PBEsol on HSE06 bands with spin–orbit coupling predicts that GaBNP (No. 156) (+1.5% biaxial strain in the (0001) plane) has an isotropically averaged electron mobility μe at 300 K of 932.3 cm² V⁻¹ s⁻¹, a directionally averaged electron mobility in the plane of the applied strain at T = 300 K of 827.6 cm² V⁻¹ s⁻¹, a μe,⊥(300 K) along the strain-plane normal of 1142 cm² V⁻¹ s⁻¹, a μh (300 K, directional average) of 187.1 cm² V⁻¹ s⁻¹, an in-plane averaged hole mobility μh (strained plane, T = 300 K) of 243.0 cm² V⁻¹ s⁻¹ and a μp normal to the strained plane at 300 K of 75.37 cm² V⁻¹ s⁻¹.

PBEsol on HSE06 bands with spin–orbit coupling predicts that Al2InBN4 (No. 111) has an isotropically averaged electron mobility μe at 300 K of 763.2 cm² V⁻¹ s⁻¹, a basal-plane electron mobility at 300 K of 860.9 cm² V⁻¹ s⁻¹, an electron mobility parallel to c at 300 K of 567.8 cm² V⁻¹ s⁻¹, a longitudinal electron mobility (parallel to stress, 300 K) of 567.8 cm² V⁻¹ s⁻¹, a μn (⊥ stress, avg., 300 K) of 860.9 cm² V⁻¹ s⁻¹ and a μh (300 K, directional average) of 195.0 cm² V⁻¹ s⁻¹.

PBEsol on HSE06 bands with spin–orbit coupling predicts that Na3As-type Li3P (+0.5% biaxial strain in the (11-20) plane) has an isotropically averaged electron mobility μe at 300 K of 235.8 cm² V⁻¹ s⁻¹, a directionally averaged electron mobility in the plane of the applied strain at T = 300 K of 244.6 cm² V⁻¹ s⁻¹, a μe,⊥(300 K) along the strain-plane normal of 218.2 cm² V⁻¹ s⁻¹, a μh (300 K, directional average) of 44.84 cm² V⁻¹ s⁻¹, an in-plane averaged hole mobility μh (strained plane, T = 300 K) of 33.51 cm² V⁻¹ s⁻¹ and a μp normal to the strained plane at 300 K of 67.52 cm² V⁻¹ s⁻¹.

When unstrained ZnTe (F-43m) is measured, the hole mobility is 100 cm²/(V s) (298 K). When unstrained ZnTe (zincblende, F-43m) is measured, the electron mobility is 340 cm²/(V s) (300 K). PBEsol on HSE06 bands with spin–orbit coupling gives zinc-blende ZnTe (-3.6% biaxial strain in the (001) plane) an isotropically averaged electron mobility μe at 300 K of 1522 cm² V⁻¹ s⁻¹, a directionally averaged electron mobility in the plane of the applied strain at T = 300 K of 1526 cm² V⁻¹ s⁻¹, a μe,⊥(300 K) along the strain-plane normal of 1513 cm² V⁻¹ s⁻¹, a μh (300 K, directional average) of 402.8 cm² V⁻¹ s⁻¹, an in-plane averaged hole mobility μh (strained plane, T = 300 K) of 464.6 cm² V⁻¹ s⁻¹ and a μp normal to the strained plane at 300 K of 279.2 cm² V⁻¹ s⁻¹.

Experimentally, BN (cubic, F-43m) has a hole mobility of 500 cm²/(V s) (300 K, p-type, acceptor concentration 5e18 cm-3). Experimentally, BN (cubic, F-43m) at ambient pressure has an electron mobility of 200 cm²/(V s) (300 K). PBEsol on HSE06 bands with spin–orbit coupling predicts that wurtzite BN (at 10 GPa) has an isotropically averaged electron mobility μe at 300 K of 3148 cm² V⁻¹ s⁻¹, a basal-plane electron mobility at 300 K of 2807 cm² V⁻¹ s⁻¹, an electron mobility parallel to c at 300 K of 3832 cm² V⁻¹ s⁻¹, a μh (300 K, directional average) of 569.7 cm² V⁻¹ s⁻¹, a μh,ab (300 K) of 634.1 cm² V⁻¹ s⁻¹ and a mobility of holes in the c direction at 300 K of 441.0 cm² V⁻¹ s⁻¹.

PBEsol on HSE06 bands with spin–orbit coupling gives antifluorite Li2Te (+1.2% uniaxial strain along [111]) an isotropically averaged electron mobility μe at 300 K of 119.8 cm² V⁻¹ s⁻¹, a longitudinal electron mobility (parallel to stress, 300 K) of 119.1 cm² V⁻¹ s⁻¹, a μn (⊥ stress, avg., 300 K) of 120.2 cm² V⁻¹ s⁻¹, a μh (300 K, directional average) of 50.15 cm² V⁻¹ s⁻¹, a hole mobility along the stress direction at 300 K of 30.54 cm² V⁻¹ s⁻¹ and a 300 K mobility of holes averaged over directions perpendicular to the stress of 59.95 cm² V⁻¹ s⁻¹.

In experiments on unstrained ZnS (cubic, F-43m), the electron mobility is 165 cm²/(V s) (300 K) and the hole mobility is 0.001 m²/(V s) (298 K). PBEsol on HSE06 bands with spin–orbit coupling gives zinc-blende ZnS (-0.75% uniaxial strain along [111]) an isotropically averaged electron mobility μe at 300 K of 461.8 cm² V⁻¹ s⁻¹, a longitudinal electron mobility (parallel to stress, 300 K) of 453.6 cm² V⁻¹ s⁻¹, a μn (⊥ stress, avg., 300 K) of 465.9 cm² V⁻¹ s⁻¹, a μh (300 K, directional average) of 58.28 cm² V⁻¹ s⁻¹, a hole mobility along the stress direction at 300 K of 104.0 cm² V⁻¹ s⁻¹ and a 300 K mobility of holes averaged over directions perpendicular to the stress of 35.41 cm² V⁻¹ s⁻¹.

Experiment gives CdTe (F-43m) an electron mobility of 1050 cm²/(V s) (300 K, undoped). Experiment gives unstrained CdTe (F-43m) a hole mobility of 100 cm²/(V s) (295 K). PBEsol on HSE06 bands with spin–orbit coupling predicts that zinc-blende CdTe (-1% biaxial strain in the (110) plane) has an isotropically averaged electron mobility μe at 300 K of 1309 cm² V⁻¹ s⁻¹, a directionally averaged electron mobility in the plane of the applied strain at T = 300 K of 1304 cm² V⁻¹ s⁻¹, a μe,⊥(300 K) along the strain-plane normal of 1318 cm² V⁻¹ s⁻¹, a μh (300 K, directional average) of 129.7 cm² V⁻¹ s⁻¹, an in-plane averaged hole mobility μh (strained plane, T = 300 K) of 152.8 cm² V⁻¹ s⁻¹ and a μp normal to the strained plane at 300 K of 83.41 cm² V⁻¹ s⁻¹.

PBEsol on HSE06 bands with spin–orbit coupling gives tetragonal GeO2 (+1.5% biaxial strain in the (001) plane) an isotropically averaged electron mobility μe at 300 K of 354.9 cm² V⁻¹ s⁻¹, a directionally averaged electron mobility in the plane of the applied strain at T = 300 K of 314.5 cm² V⁻¹ s⁻¹ and a μe,⊥(300 K) along the strain-plane normal of 435.7 cm² V⁻¹ s⁻¹.

Measurements on InN (wurtzite, P63mc) at ambient pressure find an electron mobility of 3200 cm²/(V s) and a hole mobility of 30 cm²/(V s) (300 K). PBEsol on HSE06 bands with spin–orbit coupling predicts that wurtzite InN (No. 186) (at 1.5 GPa) has an isotropically averaged electron mobility μe at 300 K of 4531 cm² V⁻¹ s⁻¹, a basal-plane electron mobility at 300 K of 4811 cm² V⁻¹ s⁻¹, an electron mobility parallel to c at 300 K of 3972 cm² V⁻¹ s⁻¹, a μh (300 K, directional average) of 52.35 cm² V⁻¹ s⁻¹, a μh,ab (300 K) of 58.05 cm² V⁻¹ s⁻¹ and a mobility of holes in the c direction at 300 K of 40.96 cm² V⁻¹ s⁻¹.

PBEsol on HSE06 bands with spin–orbit coupling gives ZnMgO2 (No. 115) (+2% biaxial strain in the (100) plane) an isotropically averaged electron mobility μe at 300 K of 200.4 cm² V⁻¹ s⁻¹, a directionally averaged electron mobility in the plane of the applied strain at T = 300 K of 208.5 cm² V⁻¹ s⁻¹ and a μe,⊥(300 K) along the strain-plane normal of 184.0 cm² V⁻¹ s⁻¹.

Experimentally, unstrained SiC (3C, F-43m) has a hole mobility of 40 cm²/(V s) (298 K). Experimentally, unstrained SiC (F-43m) has an electron mobility of 800 cm²/(V s) (295 K, Hall mobility). PBEsol on HSE06 bands with spin–orbit coupling gives 3C-SiC (+3% biaxial strain in the (110) plane) an isotropically averaged electron mobility μe at 300 K of 1720 cm² V⁻¹ s⁻¹, a directionally averaged electron mobility in the plane of the applied strain at T = 300 K of 1802 cm² V⁻¹ s⁻¹, a μe,⊥(300 K) along the strain-plane normal of 1557 cm² V⁻¹ s⁻¹, a μh (300 K, directional average) of 385.2 cm² V⁻¹ s⁻¹, an in-plane averaged hole mobility μh (strained plane, T = 300 K) of 165.9 cm² V⁻¹ s⁻¹ and a μp normal to the strained plane at 300 K of 823.8 cm² V⁻¹ s⁻¹.

PBEsol on HSE06 bands with spin–orbit coupling predicts that AlInN2 (No. 160) has an isotropically averaged electron mobility μe at 300 K of 1191 cm² V⁻¹ s⁻¹, a basal-plane electron mobility at 300 K of 1112 cm² V⁻¹ s⁻¹, an electron mobility parallel to c at 300 K of 1347 cm² V⁻¹ s⁻¹, a directionally averaged electron mobility in the plane of the applied strain at T = 300 K of 1112 cm² V⁻¹ s⁻¹, a μe,⊥(300 K) along the strain-plane normal of 1347 cm² V⁻¹ s⁻¹ and a μh (300 K, directional average) of 49.26 cm² V⁻¹ s⁻¹.

PBEsol on HSE06 bands with spin–orbit coupling gives AlGa2BN4 (No. 111) (+0.75% biaxial strain in the (001) plane) an isotropically averaged electron mobility μe at 300 K of 944.9 cm² V⁻¹ s⁻¹, a directionally averaged electron mobility in the plane of the applied strain at T = 300 K of 934.3 cm² V⁻¹ s⁻¹, a μe,⊥(300 K) along the strain-plane normal of 966.1 cm² V⁻¹ s⁻¹, a μh (300 K, directional average) of 70.82 cm² V⁻¹ s⁻¹, an in-plane averaged hole mobility μh (strained plane, T = 300 K) of 71.38 cm² V⁻¹ s⁻¹ and a μp normal to the strained plane at 300 K of 69.69 cm² V⁻¹ s⁻¹.

PBEsol on HSE06 bands with spin–orbit coupling gives B1 MgS (-3% uniaxial strain along [110]) an isotropically averaged electron mobility μe at 300 K of 143.6 cm² V⁻¹ s⁻¹, a longitudinal electron mobility (parallel to stress, 300 K) of 136.9 cm² V⁻¹ s⁻¹, a μn (⊥ stress, avg., 300 K) of 146.9 cm² V⁻¹ s⁻¹, a μh (300 K, directional average) of 32.75 cm² V⁻¹ s⁻¹, a hole mobility along the stress direction at 300 K of 70.04 cm² V⁻¹ s⁻¹ and a 300 K mobility of holes averaged over directions perpendicular to the stress of 14.11 cm² V⁻¹ s⁻¹.

PBEsol on HSE06 bands with spin–orbit coupling gives GaYN2 (No. 115) (+1.5% biaxial strain in the (110) plane) an isotropically averaged electron mobility μe at 300 K of 482.4 cm² V⁻¹ s⁻¹, a directionally averaged electron mobility in the plane of the applied strain at T = 300 K of 490.6 cm² V⁻¹ s⁻¹, a μe,⊥(300 K) along the strain-plane normal of 466.0 cm² V⁻¹ s⁻¹, a μh (300 K, directional average) of 36.69 cm² V⁻¹ s⁻¹, an in-plane averaged hole mobility μh (strained plane, T = 300 K) of 43.62 cm² V⁻¹ s⁻¹ and a μp normal to the strained plane at 300 K of 22.84 cm² V⁻¹ s⁻¹.